DFT results

β-Si3N4 (#176) / DFT (PBE) (remark: doubtful: it includes the strain energy of another functional's geometry) / ΔHf: -1.15 eV/atom; vs lab value: formation enthalpy = -828 kJ/mol, or -1.226 eV/atom (powder, 298.15 K, fluorine combustion calorimetry)
ScGe2SbTe5 (#156) / DFT (r2SCAN) (remark: doubtful: it includes the strain energy of another functional's geometry) / ΔHf: -0.43 eV/atom